HgCd4S5 in I-4, #82 was studied in PET-OMAD-S (machine-learned potential) (remark: without LO-TO splitting), where its ω_max(Γ) equals 286 cm-1. Within GGA-PBEsol, GaInLi2S4 in I-4, #82 (at 8 GPa) (remark: without LO-TO splitting) is found to have an ω_max(Γ) of 536 cm-1. Within PET-OMat-S (machine-learned potential), wolframite InTaO4 in P2/c (-0.5% biaxial strain in the (001) plane) (remark: without LO-TO splitting) is found to have an ω_max(Γ) of 787 cm-1. As measured, unstrained InTaO4 (P2/c) has a highest zone-centre phonon of 829 cm⁻¹ (powder, Raman scattering). Within GGA-PBEsol, In3Au3Pd2 in P-62m, #189 (remark: without LO-TO splitting) is found to have an ω_max(Γ) of 192 cm-1. PtTa7 in I4/mmm, #139 was studied in r²SCAN (remark: without LO-TO splitting), where its ω_max(Γ) equals 190 cm-1. Within PBEsol+D3, SbNS2Cl6 in Immm, #71 (at 1 GPa) (remark: without LO-TO splitting) is found to have an ω_max(Γ) of 1518 cm-1. vanadium monoboride in Pnma, #62 was studied in r²SCAN (remark: without LO-TO splitting), where its ω_max(Γ) equals 795 cm-1. Within GGA-PBEsol, Zr2W2C3 in R-3m (remark: without LO-TO splitting) is found to have an ω_max(Γ) of 661 cm-1. CoMo2Ti3 in P4/mmm, #123 was studied in r²SCAN (remark: without LO-TO splitting), where its ω_max(Γ) equals 304 cm-1. Within PET-OMat-S (machine-learned potential), Re4S4Te3Se in R3m, #160 (-0.5% biaxial strain in the (0001) plane) (remark: without LO-TO splitting) is found to have an ω_max(Γ) of 439 cm-1. TlRh2CaGe in I4mm, #107 (at 5 GPa) was studied in GGA-PBEsol (remark: without LO-TO splitting), where its ω_max(Γ) equals 292 cm-1. ilmenite-type zinc metasilicate in R-3, #148 (at 10 GPa) was studied in GGA-PBEsol (remark: without LO-TO splitting), where its ω_max(Γ) equals 807 cm-1.